DFT results

BAlP2 (space group P-4m2), Hg substituting for Al, 1 in 8 / PBE+D3 / computed largest E<sub>g</sub> near the Fermi energy: 0.405 eV / computed E<sub>gap</sub> (HOMO-LUMO): 0.000 eV
calcite-type manganese carbonate, Cu<sub>Mn</sub>, 1-in-8 replacement / hybrid DFT (HSE06) / computed largest E<sub>g</sub> near the Fermi energy: 3.258 eV / computed E<sub>gap</sub> (HOMO-LUMO): 1.526 eV / M<sub>tot</sub> per cell: 4 μB / largest local spin magnetic moment μ<sub>spin</sub>: 4.608 μB
monoclinic H<sub>2</sub>CoO<sub>2</sub> (space group C2/m, no. 12) / B3LYP / computed largest E<sub>g</sub> near the Fermi energy: 4.036 eV / computed E<sub>gap</sub> (HOMO-LUMO): 4.036 eV / largest local spin magnetic moment μ<sub>spin</sub>: 2.702 μB
W2S3Se (space group P-3m1) / DFT (LDA) / computed largest E<sub>g</sub> near the Fermi energy: 0.646 eV / computed E<sub>gap</sub> (HOMO-LUMO): 0.646 eV
laurite (ruthenium disulfide), S<sub>Ru</sub><sup>0</sup>, supercell size: 24 atoms / DFT (r2SCAN) / computed largest E<sub>g</sub> near the Fermi energy: 0.211 eV / computed E<sub>gap</sub> (HOMO-LUMO): 0.000 eV [measured: undoped RuS2 (laurite, Pa-3): band gap 1.4 eV (approximate value)]
trigonal WMoSSe<sub>3</sub> (space group P3m1, no. 156), V<sub>Se</sub><sup>0</sup> (site 2 of 3), supercell size: 24 atoms / hybrid DFT (HSE06) / computed largest E<sub>g</sub> near the Fermi energy: 1.058 eV / computed E<sub>gap</sub> (HOMO-LUMO): 1.058 eV
monoclinic SiGe<sub>5</sub>N<sub>8</sub> (space group Pm, no. 6), S<sub>N</sub> (site 1 of 8), 1-in-16 replacement / r²SCAN+rVV10 / computed largest E<sub>g</sub> near the Fermi energy: 2.234 eV / computed E<sub>gap</sub> (HOMO-LUMO): 0.000 eV
monoclinic B<sub>2</sub>Si<sub>13</sub>Sn<sub>15</sub> (space group Cm, no. 8), two dopants in close proximity / DFT (LDA) / computed largest E<sub>g</sub> near the Fermi energy: 0.373 eV / computed E<sub>gap</sub> (HOMO-LUMO): 0.000 eV
rhombohedral sodium lithium niobium oxide (NaLiNb<sub>2</sub>O<sub>6</sub>) (space group R3, no. 146) / PBE0@PBE / computed largest E<sub>g</sub> near the Fermi energy: 5.797 eV / computed E<sub>gap</sub> (HOMO-LUMO): 5.797 eV
rhombohedral aluminum carbide (space group R-3m, no. 166) / r²SCANh / computed largest E<sub>g</sub> near the Fermi energy: 2.239 eV / computed E<sub>gap</sub> (HOMO-LUMO): 2.239 eV [measured: band gap 2.3 eV (single crystal, optical absorption)]
triclinic silica (space group P1, no. 1), Al<sub>Si</sub> (site 3 of 4), 1-in-8 replacement / revPBE / computed largest E<sub>g</sub> near the Fermi energy: 5.882 eV / computed E<sub>gap</sub> (HOMO-LUMO): 0.159 eV [measured: undoped SiO2 (phase not stated): band gap 9.0 eV (300 K)]
trigonal silicon carbide (space group P3m1, no. 156), P<sub>C</sub> (site 2 of 5), 1-in-20 replacement / RPBE / computed largest E<sub>g</sub> near the Fermi energy: 0.843 eV / computed E<sub>gap</sub> (HOMO-LUMO): 0.000 eV [measured: undoped SiC (4H, P63mc): band gap 3.3 eV (approximate)]
Bi2O2Se (space group I4/mmm), neutral Cu interstitial, 25-atom cell / DFT (r2SCAN) / computed largest E<sub>g</sub> near the Fermi energy: 0.830 eV / computed E<sub>gap</sub> (HOMO-LUMO): 0.000 eV
monoclinic tantalum niobium oxide (TaNbO<sub>5</sub>) (space group Pm, no. 6), V<sub>O</sub><sup>0</sup> (next to 2 Nb), supercell size: 28 atoms / DFT (LDA) / computed largest E<sub>g</sub> near the Fermi energy: 2.066 eV / computed E<sub>gap</sub> (HOMO-LUMO): 0.000 eV
orthorhombic barium orthostannate (space group Pbam, no. 55) / B3LYP / computed largest E<sub>g</sub> near the Fermi energy: 3.925 eV / computed E<sub>gap</sub> (HOMO-LUMO): 3.925 eV
hafnium nitride chloride, Nb<sub>Hf</sub> in a sheet, 1-in-8 replacement / hybrid DFT (HSE06) / computed largest E<sub>g</sub> near the Fermi energy: 2.721 eV / computed E<sub>gap</sub> (HOMO-LUMO): 0.000 eV